When oP10-FeB₄ (under 10 GPa pressure) is calculated with DFT (r2SCAN), the density of states within about 0.2 eV of the Fermi energy is 0.296 states/eV per atom.
When Ba₆LiNaN₂ (P6̄m2) is calculated with MACE-MPA-0 (machine-learned potential), the frequency of the lowest Γ-point optical mode (negative values denote imaginary frequencies) is 11.96 cm^-1.
In experiments on AlSb (F-43m), the volume is 28.86 Å³/atom (diffraction). We ran PBE+D3(BJ) on AlSb and found that its V/N is 29.2 Å3/atom.
When CdMg2ZnS3Se (Cm) is calculated with PBEsol+D3(BJ), the V/N is 22.3 Å3/atom.
We ran DFT (PBEsol) on TiZr₂HfO₈ (I4̄2m) ((110)-plane biaxial strain: -3%) and found that its calculated band gap is 3.38 eV.
When PbMg (Pmma) (ε_[010] = +2%, uniaxial) is calculated with DFT (PBEsol), the lattice parameter a is 5.311 Å, the b is 3.610 Å, the c-axis lattice parameter is 5.303 Å, the ρ is 7.562 g cm⁻³, the ⟨d_NN⟩ is 3.205 Å and the shortest center-to-vertex distance in the Mg coordination polyhedron is 3.205 Å.
When SiGe5N8 (Pm) (+1.5% biaxial strain in the (001) plane) is calculated with DFT (r2SCAN), the strain energy per atom is 6.013 meV atom⁻¹ and the average in-plane stress (tensile positive) is 5.518 GPa.
In the lab, unstrained C (diamond, Fd-3m) shows a highest zone-centre phonon of 1332 cm⁻¹ (single crystal, T2g, Raman). When hexagonal diamond (C) ((0001)-plane biaxial strain: -1%) is calculated with DFT (PBEsol) (remark: without LO-TO splitting), the maximum zone-center phonon frequency (no LO-TO splitting) is 1351 cm^-1.
We ran Stillinger-Weber (force field) on Zn₃Cd₃S₄Se₂ (P3m1) ((0001)-plane biaxial strain: -3%) and found that its strain energy per atom is 18.47 meV atom⁻¹ and its average in-plane stress (tensile positive) is -4.327 GPa.
When AlNi₆Pt (P4/mmm) is calculated with revTPSS, the density of states within about 0.2 eV of the Fermi energy is 1.323 states/eV per atom, the spin polarization P close to the Fermi level is -58.93 % and the highest spin magnetic moment among all atomic sites is 0.379 Bohr magnetons.
We ran Stillinger-Weber (force field) on Cd₅S₂Se₂Te (I4̄m2) (ε_[001] = -4.5%, uniaxial) and found that its frequency of the lowest Γ-point optical mode (negative values denote imaginary frequencies) is 54.60 cm^-1.
When Os₂MnBa₄O₁₂ (R3m) is calculated with DFT (r2SCAN), the highest spin magnetic moment among all atomic sites is 4.050 Bohr magnetons.
In the lab, unstrained ZnO (zinc blende, F-43m) shows a band gap of 3.27 eV. When ZnO (F4̄3m) (-1.5% biaxial strain parallel to (111), zero out-of-plane strain) is calculated with hybrid DFT (HSE06), the calculated E_g^dir is 2.354 eV.
We ran DFT (PBEsol) on a nanosheet of SnSb₂Te₄ (+6% in-plane uniaxial strain perpendicular to the shortest lattice vector, other dimensions fixed) and found that its strain energy per atom is 19.83 meV atom⁻¹ and its uniaxial membrane stress (negative in compression) is 4.506 N/m.
When AlBN₂ (R3m) is calculated with rev-vdW-DF2, the ρ is 3.280 g cm⁻³, the ⟨d_NN⟩ is 1.649 Å, the lattice parameter a is 2.865 Å, the c-axis lattice parameter is 14.06 Å and the average Al-site bond length (3 nearest neighbors) is 1.813 Å.
We ran DFT (r2SCAN) on TaAlBa₂O₆ (P4/mmm) ((001)-plane biaxial strain: -1%) (remark: doubtful) and found that its directional harmonic mean hole mass ⟨1/m_h*⟩⁻¹ is 1.374 m0.
When VMnCa₂O₆ (I4/mmm) is calculated with PBE+U, the lattice parameter a is 5.510 Å and the c-axis lattice parameter is 7.541 Å.
We ran DFT (PBE) on ordered InAs₀.₅Sb₀.₅ (P4̄m2) and found that its frequency of the lowest Γ-point optical mode (negative values denote imaginary frequencies) is 45.06 cm^-1.
When HfCdRb₂Se₄ (P6̄m2) (+1.5% biaxial strain parallel to (0001), zero out-of-plane strain) is calculated with SCAN, the calculated band gap is 0.00 eV.
When BiZn₂Br (R3̄m) (under 2 GPa pressure) is calculated with DFT-LDA, the V/N is 22.1 Å3/atom.
When WSi₂C₃ (P3m1) is calculated with DFT (PBE), the V/N is 11.3 Å3/atom.
When Mo2S3Se (P3m1) is calculated with GFN1-xTB (tight binding) (remark: doubtful: it relaxed to a cell whose proportions differ from the given one's by over 8%), the V/N is 18.5 Å3/atom.
We ran DFT (PBE) on In3AlAs4 (Pmm2) and found that its lattice parameter a is 4.290 Å, its b is 8.601 Å, its c-axis lattice parameter is 6.067 Å, its ρ is 4.978 g cm⁻³ and its ⟨d_NN⟩ is 2.581 Å.
When SnCd₂O₄ (Imma) (in the Zn₂SnO₄ lattice) is calculated with rVV10, the calculated band gap is 0.77 eV.